* LiSi2N3 (#36): Boltzmann equation in r²SCAN coherence fraction κC/(κP + κC) at 300 K from r2SCAN BTE calculations 0.56 %, anisotropy factor κ_lat(max)/κ_lat(min) at T = 300 K from the BTE with the r2SCAN meta-GGA 1.39, minimum over directions of the lattice thermal conductivity κl at 300 K from r2SCAN Boltzmann transport 50.35 W m-1 K-1, average relative linewidth ⟨Γ/ω⟩ at 300 K from the r2SCAN phonon Boltzmann equation 0.39 %, BTE-calculated mean phonon thermal conductivity κph at 300 K using the r²SCAN functional 62.33 W m-1 K-1
* Ca2V2O7 (calcium pyrovanadate) (#2): Boltzmann equation in r²SCAN coherence fraction κC/(κP + κC) at 300 K from r2SCAN BTE calculations 23.17 %, anisotropy factor κ_lat(max)/κ_lat(min) at T = 300 K from the BTE with the r2SCAN meta-GGA 1.58, minimum over directions of the r2SCAN lattice thermal conductivity (LTC) at 300 K 2.01 W m-1 K-1, average relative linewidth ⟨Γ/ω⟩ at 300 K from the r2SCAN phonon Boltzmann equation 3.34 %, BTE-calculated mean phonon thermal conductivity κph at 300 K using the r²SCAN functional 2.46 W m-1 K-1
* CdCaO2 (#166): Boltzmann equation in r²SCAN coherence fraction κC/(κP + κC) at 300 K from r2SCAN BTE calculations 3.00 %, anisotropy factor κ_lat(max)/κ_lat(min) at T = 300 K from the BTE with the r2SCAN meta-GGA 1.42, minimum over directions of the lattice thermal conductivity κl at 300 K from r2SCAN Boltzmann transport 6.75 W m-1 K-1, average relative linewidth ⟨Γ/ω⟩ at 300 K from the r2SCAN phonon Boltzmann equation 2.70 %, orientationally averaged κ_lat at 300 K from r2SCAN 8.6 W m-1 K-1
* Al5Sb3Te3 (#25): Boltzmann equation in r²SCAN+rVV10 coherence fraction κC/(κP + κC) at 300 K from r2SCAN BTE calculations 0.77 %, κL,max/κL,min (r2SCAN+vdW, 300 K) 2.39, lattice thermal conductivity along the least conductive direction at 300 K (dispersion-corrected r2SCAN) 5.26 W m-1 K-1, mean phonon Γ/ω (r2SCAN+vdW, 300 K) 0.5 %, BTE-calculated mean phonon thermal conductivity κph at 300 K using the r²SCAN functional 8.17 W m-1 K-1
* CuY2Se (#63): Boltzmann equation in r²SCAN+rVV10 coherence fraction κC/(κP + κC) at 300 K from r2SCAN BTE calculations 3.80 %, average relative linewidth ⟨Γ/ω⟩ at 300 K from the r2SCAN phonon Boltzmann equation 1.01 %
* ZnCd2Se3 (#44): Boltzmann equation in r²SCAN+rVV10 coherence fraction κC/(κP + κC) at 300 K from r2SCAN BTE calculations 1.90 %, anisotropy factor κ_lat(max)/κ_lat(min) at T = 300 K from the BTE with the r2SCAN meta-GGA 1.15, minimum over directions of the lattice thermal conductivity κl at 300 K from r2SCAN Boltzmann transport 4.81 W m-1 K-1, average relative linewidth ⟨Γ/ω⟩ at 300 K from the r2SCAN phonon Boltzmann equation 2.33 %, BTE-calculated mean phonon thermal conductivity κph at 300 K using the r²SCAN functional 5.14 W m-1 K-1 [experiment: ZnCd2Se3 (alloy, P63mc): thermal conductivity 2.449 W/(m K) (295 K, photopyroelectric diffusivity and effusivity)]
* YLa3S6 (#148): Boltzmann equation in r²SCAN+rVV10 coherence fraction κC/(κP + κC) at 300 K from r2SCAN BTE calculations 6.16 %, anisotropy factor κ_lat(max)/κ_lat(min) at T = 300 K from the BTE with the r2SCAN meta-GGA 1.27, minimum over directions of the lattice thermal conductivity κl at 300 K from r2SCAN Boltzmann transport 3.11 W m-1 K-1, average relative linewidth ⟨Γ/ω⟩ at 300 K from the r2SCAN phonon Boltzmann equation 1.42 %, average lattice thermal conductivity at 300 K (r2SCAN+rVV10) 3.66 W m-1 K-1
* HfTiInN (P-3m1): Boltzmann equation in r²SCAN coherence fraction κC/(κP + κC) at 300 K from r2SCAN BTE calculations 0.45 %, mean relative phonon linewidth at 300 K (r2SCAN) 0.9 %
* Sn2Mg2As3P (#5): Boltzmann equation in r²SCAN coherence fraction κC/(κP + κC) at 300 K from r2SCAN BTE calculations 0.48 %, anisotropy factor κ_lat(max)/κ_lat(min) at T = 300 K from the BTE with the r2SCAN meta-GGA 1.18, minimum over directions of the lattice thermal conductivity κl at 300 K from r2SCAN Boltzmann transport 11.92 W m-1 K-1, average relative linewidth ⟨Γ/ω⟩ at 300 K from the r2SCAN phonon Boltzmann equation 0.82 %, BTE-calculated mean phonon thermal conductivity κph at 300 K using the r²SCAN functional 12.76 W m-1 K-1, mean phonon thermal conductivity κph at 300 K and 20 nm grain size calculated with the r2SCAN functional 2.35 W m-1 K-1
* Ge3TeSe2 (#156): Boltzmann equation in r²SCAN+rVV10 coherence fraction κC/(κP + κC) at 300 K from r2SCAN BTE calculations 10.20 %, anisotropy factor κ_lat(max)/κ_lat(min) at T = 300 K from the BTE with the r2SCAN meta-GGA 2.07, lattice thermal conductivity along the least conductive direction at 300 K (dispersion-corrected r2SCAN) 1.231 W m-1 K-1, mean phonon Γ/ω (r2SCAN+vdW, 300 K) 3.0 %, BTE-calculated mean phonon thermal conductivity κph at 300 K using the r²SCAN functional 2.11 W m-1 K-1
* Ga4SrO7 (#15): Boltzmann equation in r²SCAN coherence fraction κC/(κP + κC) at 300 K from r2SCAN BTE calculations 8.78 %, anisotropy factor κ_lat(max)/κ_lat(min) at T = 300 K from the BTE with the r2SCAN meta-GGA 1.66, minimum over directions of the lattice thermal conductivity κl at 300 K from r2SCAN Boltzmann transport 3.85 W m-1 K-1, average relative linewidth ⟨Γ/ω⟩ at 300 K from the r2SCAN phonon Boltzmann equation 1.70 %, orientationally averaged κ_lat at 300 K from r2SCAN 4.89 W m-1 K-1
* LaRhO3 (Pnma): Boltzmann equation in r²SCAN coherence fraction κC/(κP + κC) at 300 K from r2SCAN BTE calculations 6.01 %, anisotropy factor κ_lat(max)/κ_lat(min) at T = 300 K from the BTE with the r2SCAN meta-GGA 1.08, minimum over directions of the lattice thermal conductivity κl at 300 K from r2SCAN Boltzmann transport 5.89 W m-1 K-1, average relative linewidth ⟨Γ/ω⟩ at 300 K from the r2SCAN phonon Boltzmann equation 2.15 %, orientationally averaged κ_lat at 300 K from r2SCAN 6.14 W m-1 K-1 [experiment: thermal conductivity 1.5 W/(m K) (GdFeO3 type, polycrystal, 300 K)]
* PtNa2C2 (#164): Boltzmann equation in r²SCAN+rVV10 coherence fraction κC/(κP + κC) at 300 K from r2SCAN BTE calculations 2.73 %, anisotropy factor κ_lat(max)/κ_lat(min) at T = 300 K from the BTE with the r2SCAN meta-GGA 9.78, minimum over directions of the lattice thermal conductivity κl at 300 K from r2SCAN Boltzmann transport 2.33 W m-1 K-1, average relative linewidth ⟨Γ/ω⟩ at 300 K from the r2SCAN phonon Boltzmann equation 2.88 %, BTE-calculated mean phonon thermal conductivity κph at 300 K using the r²SCAN functional 9.15 W m-1 K-1
* calcium metagermanate perovskite (#62): Boltzmann equation in r²SCAN coherence fraction κC/(κP + κC) at 300 K from r2SCAN BTE calculations 9.27 %, r2SCAN anisotropy ratio (max/min) of the lattice thermal conductivity κL at 300 K 1.11, minimum over directions of the r2SCAN lattice thermal conductivity (LTC) at 300 K 8.38 W m-1 K-1, mean relative phonon linewidth at 300 K (r2SCAN) 2.1 %, BTE-calculated mean phonon thermal conductivity κph at 300 K using the r²SCAN functional 8.84 W m-1 K-1
* Tm3B5O12 (#53): Boltzmann equation in r²SCAN coherence fraction κC/(κP + κC) at 300 K from r2SCAN BTE calculations 9.34 %, average relative linewidth ⟨Γ/ω⟩ at 300 K from the r2SCAN phonon Boltzmann equation 1.08 %, BTE-calculated mean phonon thermal conductivity κph at 300 K using the r²SCAN functional 7.52 W m-1 K-1, mean phonon thermal conductivity κph at 300 K and 20 nm grain size calculated with the r2SCAN functional 2.55 W m-1 K-1
* Sc2SrTe4 (#62): Boltzmann equation in r²SCAN coherence fraction κC/(κP + κC) at 300 K from r2SCAN BTE calculations 12.29 %, r2SCAN anisotropy ratio (max/min) of the lattice thermal conductivity κL at 300 K 2.36, minimum over directions of the r2SCAN lattice thermal conductivity (LTC) at 300 K 1.15 W m-1 K-1, mean relative phonon linewidth at 300 K (r2SCAN) 1.7 %, BTE-calculated mean phonon thermal conductivity κph at 300 K using the r²SCAN functional 1.76 W m-1 K-1
* InHgAsSe (#160): Boltzmann equation in r²SCAN+rVV10 coherence fraction κC/(κP + κC) at 300 K from r2SCAN BTE calculations 4.19 %, average relative linewidth ⟨Γ/ω⟩ at 300 K from the r2SCAN phonon Boltzmann equation 4.40 %
* Hf2CN4 (#164): Boltzmann equation in r²SCAN coherence fraction κC/(κP + κC) at 300 K from r2SCAN BTE calculations 5.78 %, anisotropy factor κ_lat(max)/κ_lat(min) at T = 300 K from the BTE with the r2SCAN meta-GGA 1.18, minimum over directions of the r2SCAN lattice thermal conductivity (LTC) at 300 K 3.21 W m-1 K-1, average relative linewidth ⟨Γ/ω⟩ at 300 K from the r2SCAN phonon Boltzmann equation 3.70 %, BTE-calculated mean phonon thermal conductivity κph at 300 K using the r²SCAN functional 3.59 W m-1 K-1
* DySbTe3 (#160): Boltzmann equation in r²SCAN+rVV10 coherence fraction κC/(κP + κC) at 300 K from r2SCAN BTE calculations 2.78 %, anisotropy factor κ_lat(max)/κ_lat(min) at T = 300 K from the BTE with the r2SCAN meta-GGA 3.10, lattice thermal conductivity along the least conductive direction at 300 K (dispersion-corrected r2SCAN) 0.952 W m-1 K-1, mean phonon Γ/ω (r2SCAN+vdW, 300 K) 1.5 %, BTE-calculated mean phonon thermal conductivity κph at 300 K using the r²SCAN functional 2.29 W m-1 K-1
* spinel CdIn2O4 (Fd-3m): Boltzmann equation in r²SCAN coherence fraction κC/(κP + κC) at 300 K from r2SCAN BTE calculations 3.18 %, anisotropy factor κ_lat(max)/κ_lat(min) at T = 300 K from the BTE with the r2SCAN meta-GGA 1.00, minimum over directions of the lattice thermal conductivity κl at 300 K from r2SCAN Boltzmann transport 16.59 W m-1 K-1, mean relative phonon linewidth at 300 K (r2SCAN) 1.4 %, orientationally averaged κ_lat at 300 K from r2SCAN 16.59 W m-1 K-1
* SnHfO4 (#65): Boltzmann equation in r²SCAN coherence fraction κC/(κP + κC) at 300 K from r2SCAN BTE calculations 1.01 %, anisotropy factor κ_lat(max)/κ_lat(min) at T = 300 K from the BTE with the r2SCAN meta-GGA 1.84, minimum over directions of the lattice thermal conductivity κl at 300 K from r2SCAN Boltzmann transport 25.41 W m-1 K-1, average relative linewidth ⟨Γ/ω⟩ at 300 K from the r2SCAN phonon Boltzmann equation 1.04 %, orientationally averaged κ_lat at 300 K from r2SCAN 33.1 W m-1 K-1
* Cu3AlSe4 (I-42m): Boltzmann equation in r²SCAN coherence fraction κC/(κP + κC) at 300 K from r2SCAN BTE calculations 1.20 %, average relative linewidth ⟨Γ/ω⟩ at 300 K from the r2SCAN phonon Boltzmann equation 1.17 %
* sulvanite-type copper vanadium telluride (#215): Boltzmann equation in r²SCAN coherence fraction κC/(κP + κC) at 300 K from r2SCAN BTE calculations 1.00 %, anisotropy factor κ_lat(max)/κ_lat(min) at T = 300 K from the BTE with the r2SCAN meta-GGA 1.00, minimum over directions of the lattice thermal conductivity κl at 300 K from r2SCAN Boltzmann transport 6.33 W m-1 K-1, average relative linewidth ⟨Γ/ω⟩ at 300 K from the r2SCAN phonon Boltzmann equation 0.80 %, orientationally averaged κ_lat at 300 K from r2SCAN 6.33 W m-1 K-1
* ScKO2 (#166): Boltzmann equation in r²SCAN coherence fraction κC/(κP + κC) at 300 K from r2SCAN BTE calculations 1.95 %, anisotropy factor κ_lat(max)/κ_lat(min) at T = 300 K from the BTE with the r2SCAN meta-GGA 1.58, minimum over directions of the lattice thermal conductivity κl at 300 K from r2SCAN Boltzmann transport 7.17 W m-1 K-1, average relative linewidth ⟨Γ/ω⟩ at 300 K from the r2SCAN phonon Boltzmann equation 1.94 %, orientationally averaged κ_lat at 300 K from r2SCAN 9.93 W m-1 K-1
* ZnMoO4 (zinc molybdate) (#13): Boltzmann equation in r²SCAN coherence fraction κC/(κP + κC) at 300 K from r2SCAN BTE calculations 12.23 %, anisotropy factor κ_lat(max)/κ_lat(min) at T = 300 K from the BTE with the r2SCAN meta-GGA 2.90, minimum over directions of the r2SCAN lattice thermal conductivity (LTC) at 300 K 1.86 W m-1 K-1, average relative linewidth ⟨Γ/ω⟩ at 300 K from the r2SCAN phonon Boltzmann equation 3.15 %, BTE-calculated mean phonon thermal conductivity κph at 300 K using the r²SCAN functional 3.58 W m-1 K-1
* ZnMgTeSe (#160): Boltzmann equation in r²SCAN coherence fraction κC/(κP + κC) at 300 K from r2SCAN BTE calculations 0.44 %, anisotropy factor κ_lat(max)/κ_lat(min) at T = 300 K from the BTE with the r2SCAN meta-GGA 1.33, minimum over directions of the lattice thermal conductivity κl at 300 K from r2SCAN Boltzmann transport 11.43 W m-1 K-1, average relative linewidth ⟨Γ/ω⟩ at 300 K from the r2SCAN phonon Boltzmann equation 0.80 %, orientationally averaged κ_lat at 300 K from r2SCAN 14.0 W m-1 K-1
* BiGd2I2 (#164): Boltzmann equation in r²SCAN+rVV10 coherence fraction κC/(κP + κC) at 300 K from r2SCAN BTE calculations 2.40 %, mean relative phonon linewidth at 300 K (r2SCAN) 1.1 %
* Al2Ge2O7 (#15): Boltzmann equation in r²SCAN coherence fraction κC/(κP + κC) at 300 K from r2SCAN BTE calculations 4.60 %, anisotropy factor κ_lat(max)/κ_lat(min) at T = 300 K from the BTE with the r2SCAN meta-GGA 1.07, minimum over directions of the lattice thermal conductivity κl at 300 K from r2SCAN Boltzmann transport 11.63 W m-1 K-1, mean relative phonon linewidth at 300 K (r2SCAN) 1.3 %, orientationally averaged κ_lat at 300 K from r2SCAN 12.09 W m-1 K-1
* BeSr2O3 (#64): Boltzmann equation in r²SCAN coherence fraction κC/(κP + κC) at 300 K from r2SCAN BTE calculations 11.95 %, anisotropy factor κ_lat(max)/κ_lat(min) at T = 300 K from the BTE with the r2SCAN meta-GGA 1.44, minimum over directions of the lattice thermal conductivity κl at 300 K from r2SCAN Boltzmann transport 2.88 W m-1 K-1, average relative linewidth ⟨Γ/ω⟩ at 300 K from the r2SCAN phonon Boltzmann equation 2.72 %, orientationally averaged κ_lat at 300 K from r2SCAN 3.5 W m-1 K-1
* GaBaF5 (#19): Boltzmann equation in r²SCAN coherence fraction κC/(κP + κC) at 300 K from r2SCAN BTE calculations 28.05 %, anisotropy factor κ_lat(max)/κ_lat(min) at T = 300 K from the BTE with the r2SCAN meta-GGA 1.09, minimum over directions of the lattice thermal conductivity κl at 300 K from r2SCAN Boltzmann transport 1.20 W m-1 K-1, average relative linewidth ⟨Γ/ω⟩ at 300 K from the r2SCAN phonon Boltzmann equation 4.01 %, orientationally averaged κ_lat at 300 K from r2SCAN 1.25 W m-1 K-1
* Y2AgTe (Cmcm): Boltzmann equation in r²SCAN coherence fraction κC/(κP + κC) at 300 K from r2SCAN BTE calculations 5.82 %, average relative linewidth ⟨Γ/ω⟩ at 300 K from the r2SCAN phonon Boltzmann equation 1.66 %
* Ca3Ga4O9 (Cmm2): Boltzmann equation in r²SCAN coherence fraction κC/(κP + κC) at 300 K from r2SCAN BTE calculations 35.89 %, average relative linewidth ⟨Γ/ω⟩ at 300 K from the r2SCAN phonon Boltzmann equation 3.08 %